DFT results

1. InGa6As7 (space group R3, rhombohedral): DFT (r2SCAN) formation energy -0.44 eV/atom
2. NbW5 (space group C2/m): DFT (PBEsol) volume 15.9 Å³/atom
3. rhombohedral bismuth iron oxide, +3.6% [1-100]/[11-20] shear strain: r2SCAN0 magnetic moment 0.00 μB/atom [experiment: BiFeO3 (perovskite): saturation moment per atom 0.01 μB (in a saturating field, 5 K, weak ferromagnetism of canted antiferromagnet, epitaxial film, SQUID magnetometry)]
4. palladium diselenide (space group Pa-3, cubic), at 2 gigapascals: DFT (r2SCAN) density of states within about 0.4 eV of the Fermi level 0.535 states/eV per atom
5. Ni3Fe (space group I4/mmm, tetragonal): DFT (PBEsol) density 9.088 g/cm³, mean distance to the nearest neighbour 2.464 Å, lattice constant a 3.485 Å, lattice constant c 6.979 Å, mean distance from the Fe site to its 12 nearest neighbours 2.465 Å
6. RuPdNi2B2 (space group Fmm2): WC calculated band gap 0.00 eV
7. Hf2MnPt9 (space group P4/mmm): BEEF-vdW magnetic moment 0.38 μB/atom
8. Cs2KGaF6 (space group Fm-3m), +1% uniaxial strain along [001]: PET-OMat-S+D3(BJ) (machine-learned potential) volume 18.7 Å³/atom
9. Ti2ZrC (space group P63/mmc, hexagonal): DFT (PBEsol) bulk modulus 128 GPa
10. BaMgAg2Al (space group I-4m2, tetragonal), +1% strain along [110], no Poisson relaxation: vdW-DF-cx density of states within about 0.2 eV of the Fermi level 0.551 states/eV per atom
11. CsKTeSe (space group P3m1, trigonal), +2.4% uniaxial deformation along [11-20]: DFT (r2SCAN) volume 45.1 Å³/atom
12. EuPtGe3 (space group I4mm), +0.75% shear strain between [100] and [001]: DFT (PBEsol) density of states within about 0.2 eV of the Fermi level 0.787 states/eV per atom, spin polarisation near the Fermi level 59.07 %, largest spin moment on one atom 6.517 μB, energy relative to the unstrained cell 0.132 meV/atom, shear stress 0.279 GPa
13. CaCu2Al (space group R-3m, rhombohedral): SevenNet-l3i5 (machine-learned potential) volume 19.6 Å³/atom
14. Cs2PtBi2 (space group Cmcm, orthorhombic), same cell size and shape as Cs2PtSb2: hybrid DFT (HSE06) calculated band gap 0.92 eV
15. VNi5 (space group C2/m): MACE-MPA-0 (machine-learned potential) volume 11.2 Å³/atom
16. RuPt2Ni2Ga5 (space group P4mm, tetragonal), at 6 gigapascals: DFT (r2SCAN) lattice constant a 3.011 Å, lattice constant c 14.37 Å, density 12.20 g/cm³, mean distance to the nearest neighbour 2.534 Å, shortest distance from Ru to its first shell of neighbours 2.545 Å, longest distance from Ru to its first shell of neighbours 3.011 Å
17. TaNbNi2Si2 (space group Pmn21, orthorhombic): DFT (r2SCAN) lattice constant a 3.669 Å, lattice constant b 6.196 Å, lattice constant c 7.030 Å, density 9.298 g/cm³, mean distance to the nearest neighbour 2.396 Å, shortest distance from Si to its first shell of neighbours 2.278 Å
18. LaRu2In2B (space group P4/mmm, tetragonal): PET-OMat-S (machine-learned potential) elastic constant C44 67.07 GPa, Poisson's ratio (Hill average) 0.234, longitudinal speed of sound in a polycrystal 5.154 km/s, transverse speed of sound in a polycrystal 3.037 km/s, elastic Debye temperature 375.8 K
19. B-ditantalum pentoxide, +0.75% uniaxial deformation along [100]: evGW0@r2SCAN calculated smallest direct gap 5.118 eV [experiment: unstrained Ta2O5 (Amm2): band gap 4.0 eV (powder, diffuse reflectance)]
20. Fe7Co (space group Fm-3m): rVV10 (remark: doubtful: it includes the strain energy of another functional's geometry) formation energy 0.15 eV/atom
21. Sr3V2O8 (space group C2), +0.8% biaxial strain in the (001) plane: SOGGA11 (remark: doubtful) electron effective mass 2.54 m_e
22. AgCuF3 (space group Pm-3m, cubic): DFT (LDA) density of states within about 0.2 eV of the Fermi level 0.324 states/eV per atom
23. Y3B (space group R-3m, rhombohedral): DFT (PBEsol) density of states within about 0.2 eV of the Fermi level 1.590 states/eV per atom, mean Fermi velocity 2.054 10⁵ m/s
24. Ba2BiAsO6 (space group Fm-3m, cubic): LDA (VWN) (remark: doubtful) hole mass (harmonic mean over directions) 0.745 m_e
25. Fe3Co3Pt2 (space group Fmmm, orthorhombic): EAM (force field) (remark: without LO-TO splitting) highest zone-center phonon 273 cm-1
26. Sc4GaSeS2 (space group P2/m, monoclinic): SevenNet-l3i5 (machine-learned potential) (remark: without LO-TO splitting) highest zone-center phonon 310 cm-1
27. Hf2Ti4NiSb (space group Pm): AM05 density of states within about 0.2 eV of the Fermi level 1.006 states/eV per atom
28. Sb2Se2S (space group R3m, rhombohedral): hybrid DFT (HSE06) calculated smallest direct gap 0.536 eV, hole mass (harmonic mean over directions) 0.275 m_e [experiment: Sb2Se2S (alloy, Pnma): band gap 1.25 eV (nanostructure, optical absorption)]
29. Fr3KBrCl3 (space group Amm2, orthorhombic): DFT (PBEsol) onset of strong absorption (10 per μm) 5.207 eV, reflectance at 589 nm 7.334 %, refractive index at 589 nm 1.743, extinction coefficient at 589 nm 0.000, refractive index at 193 nm 2.097, extinction coefficient at 193 nm 0.462
30. NaBrF6 (space group R-3m, rhombohedral): DFT (r2SCAN) electron effective mass 2.62 m_e
31. CuPtO3 (space group Cmmm, orthorhombic): DFT (r2SCAN) calculated band gap 0.00 eV
32. NbPtSe2Te2 (space group P-3m1, trigonal): rev-vdW-DF2 density of states within about 0.2 eV of the Fermi level 0.477 states/eV per atom